{"formula": "Rb2FeSbF6", "sg": "I4/mmm", "xc": "r2SCAN+U", "cell volume per atom [Å^3/atom]": 18.6}
{"formula": "Ag5Cl8La", "sg": "I-4", "xc": "DFT-r2SCAN", "cell volume per atom [Å^3/atom]": 22.8}
{"formula": "In3Mg2Rh", "sg": "Pmma", "xc": "DFT-r2SCAN", "cell volume per atom [Å^3/atom]": 21.0}
{"formula": "AgLa3Sn2", "sg": "Pnma", "xc": "DFT-r2SCAN", "cell volume per atom [Å^3/atom]": 31.5}
{"formula": "IO2U", "sg": "Cmcm", "xc": "r2SCAN+rVV10", "cell volume per atom [Å^3/atom]": 22.9}
{"formula": "CoGaS7Tb3", "sg": "P63", "observed": "volume 20.37 Å³/atom (173 K, diffraction)", "xc": "DFT-r2SCAN", "cell volume per atom [Å^3/atom]": 20.5}
{"formula": "CdCl5HgK", "sg": "C2/c", "xc": "r2SCAN+rVV10", "cell volume per atom [Å^3/atom]": 28.1}
{"formula": "Tl2HoYSe4", "sg": "P2/m", "xc": "r2SCAN+rVV10", "cell volume per atom [Å^3/atom]": 28.3}
{"formula": "CeHfNa2Te4", "sg": "P2/m", "xc": "r2SCAN+rVV10", "cell volume per atom [Å^3/atom]": 30.3}
{"formula": "Y6Sb3TeSe2", "sg": "C2/m", "xc": "r2SCAN+rVV10", "cell volume per atom [Å^3/atom]": 27.5}
{"formula": "Pd4Ag2Au5", "sg": "P-1", "xc": "DFT-r2SCAN", "cell volume per atom [Å^3/atom]": 16.4}
{"formula": "Ca5Y", "sg": "P4/mmm", "xc": "DFT-r2SCAN", "cell volume per atom [Å^3/atom]": 41.1}
{"formula": "ClF5SnTl2", "sg": "I4mm", "xc": "r2SCAN+rVV10", "cell volume per atom [Å^3/atom]": 19.0}
{"formula": "ordered Hg0.5Cd0.5Po", "sg": "R3m", "xc": "r2SCAN+rVV10", "cell volume per atom [Å^3/atom]": 37.9}
{"formula": "AlZn2Zr2", "sg": "Cmmm", "xc": "DFT-r2SCAN", "cell volume per atom [Å^3/atom]": 17.8}
{"formula": "Ti5VIr2", "sg": "P-4m2", "xc": "DFT-r2SCAN", "cell volume per atom [Å^3/atom]": 15.3}